compound, symmetry, case, measured, method, remark, result
Zn6TeSe5, R32, -, -, MACE-MPA-0 (machine-learned potential), -, formation energy -0.37 eV per atom
CdZnPt₂F₁₂, "P1̄, no. 2", -, -, HSE06@PBE, -, calculated band gap 4.07 eV
Al₃P₂As, "P3m1, no. 156", +0.8% biaxial strain in the (0001) plane, -, GFN1-xTB (tight binding), -, "energy relative to the unstrained cell 1.229 meV/atom; mean in-plane stress, positive in tension 1.119 GPa"
CsPbSnI₅, "Fmmm, no. 69", -, -, GGA-PBE, doubtful, mean electron effective mass 0.34 electron masses
Hg₃STe₂, "P3m1, no. 156", -0.75% uniaxial strain along [0001], -, PET-OMAD-S (machine-learned potential), -, lowest optical phonon at the zone centre (negative if imaginary) 12.66 cm⁻¹
ScFeGe, "P6̄2m, no. 189", spins ferromagnetic, "ScFeGe (hexagonal Fe2P-type, P-62m): a = 6.541, c = 3.89 Å (single crystal, powder X-ray diffraction)", GGA-PBE, -, lattice constant a 6.480 Å; lattice constant c 3.966 Å; density 5.990 g/cm³; mean distance to the nearest neighbour 2.583 Å
TiMoRu₂, "P4/mmm, no. 123", -, -, GGA-PBE, -, density of states within about 0.2 eV of the Fermi level 0.777 states/eV per atom; mean Fermi velocity 4.240 10⁵ m/s; shear modulus (Hill average) 103.6 GPa; Young's modulus (Hill average) 272.5 GPa; elastic constant C11 414.2 GPa; elastic constant C12 133.6 GPa
HfSnSe₂Te₂, -, 2D slab, -, GGA-PBEsol, -, density of states within about 0.2 eV of the Fermi level 0.260 states/eV per atom
Hf₂VRu₃Si₃, "Amm2, no. 38", -, -, SCAN, -, density of states within about 0.2 eV of the Fermi level 0.453 states/eV per atom; spin polarisation near the Fermi level 26.64 %; largest spin moment on one atom 1.497 μB
AlIn₂GaN₂As₂, "P2, no. 3", +0.8% uniaxial strain along [010], -, MACE-MPA-0 (machine-learned potential), -, "energy relative to the unstrained cell 0.215 meV/atom; uniaxial stress, positive in tension 0.458 GPa"
HfRu₂IrO₈, "Pmmm, no. 47", +4.5% biaxial strain in the (100) plane, -, GGA-PBE, -, lattice constant a 3.082 Å; lattice constant b 6.830 Å; lattice constant c 6.851 Å; density 8.070 g/cm³; mean distance to the nearest neighbour 2.032 Å; shortest distance from Ir to its first shell of neighbours 2.038 Å
AlPS₄, "P4̄2c, no. 112", +2.4% biaxial strain in the (001) plane, -, PBE+D3(BJ), -, lowest optical phonon at the zone centre (negative if imaginary) 71.78 cm⁻¹; mean electronic relative permittivity 4.714; long-wavelength refractive index (mean over directions) 2.171; birefringence (extraordinary less ordinary index) -0.030